BaK₂Mo₂O₈ (R3̄m, #166), uniaxial strain ε = +2% along [11̄00] | MACE-MPA-0+D3(BJ) (machine-learned potential) | volume per atom: 17.9 Å³/atom
gallium (Ga) (Cmcm, #63) | r2SCAN meta-GGA | volume per atom: 18.2 Å³/atom; vs experiment: volume = 18.68 Å³/atom (257 K, diffraction)